Computed values

Q: What does EAM (force field) give for C15 TiCo2 in Fd-3m?
A: The volume is 13.1 Å³/atom.
Experimentally, TiCo2 (Fd-3m) has a volume of 12.55 Å³/atom (diffraction).

Task: estimate the MACE-MPA-0 (machine-learned potential) result for ordered HfSn0.25Ge0.25Si0.5O4 in No. 115 (-1.6% uniaxial deformation along [001]).
Answer: volume 11.8 Å³/atom

Q: What does PBEsol give for LiPdAl2 in No. 225 (remark: without LO-TO splitting)?
A: The top optical phonon is 434 cm-1.

Q: What does r2SCAN give for Mg2PtPd in No. 225 (uniaxial strain ∥ [111]: +1%, transverse dimensions constant)?
A: The mean distance to the nearest neighbour is 2.724 Å, the shortest distance from Pt to its first shell of neighbours is 2.724 Å and the longest distance from Pt to its first shell of neighbours is 2.748 Å.